Compound	Symmetry	Theory	Volume [Å³/atom]	lab value
LuCu2O4	I4_1/a, #88	r2SCAN	11	-
Sr2BiF2	I4/mmm, #139	PBEsol	23	-
VSn3S3Se5	Pm, #6	rVV10	25	-
Co8Mn3AlGa4	Pm-3m, #221	PBEsol	11	-
Mg2Zn3S3O2	P1, #1	PBEsol	16	-
CaCoGa4	Pmma, #51	PBEsol	17	-
CdSn5O6	Pm, #6	rev-vdW-DF2	18	-
Sc2Pd3Au4	C2/m, #12	PBEsol	16	-
K2Rb2CdP2	R3m, #160	PBEsol	37	-
HfTiN2	I41/amd	PET-OMat-S (machine-learned potential)	11	-
Au2Cu3In	P-62m, #189	PBEsol	15	-
CoNi2Cu	R-3m, #166	PET-OMat-S (machine-learned potential)	11	-
La2Pd6P	R-3m, #166	PBEsol	18	-
FeO	Fm-3m	PET-OMat-S (machine-learned potential)	11	volume = 10.12 Å³/atom (298 K, diffraction)
ScPd6Ge2	P-62m, #189	HISS	15	-
Rh4CoAl5	P4/mmm, #123	SevenNet-0 (machine-learned potential)	13	-
CsRbLi2Br4	Imm2	r2SCAN	33	-
Ba3Zn2Pb4	C2/m, #12	r2SCAN	35	-
Ba2CuN2	I4/mmm	r2SCAN	21	-
CuAuAg3	C2/c, #15	EAM (force field)	16	-
Ca4N2BrI	R-3m, #166	r2SCAN	22	-
Ni4In2Sn5Bi	P-42m	r²SCAN+rVV10	20	-
Cs2In3	I4/mmm, #139	PET-OMat-S (machine-learned potential)	44	Cs2In3 (I-4m2): volume = 39.42 Å³/atom (diffraction)
HfTaS2Se2	Cm, #8	r²SCAN+D3(BJ)	22	-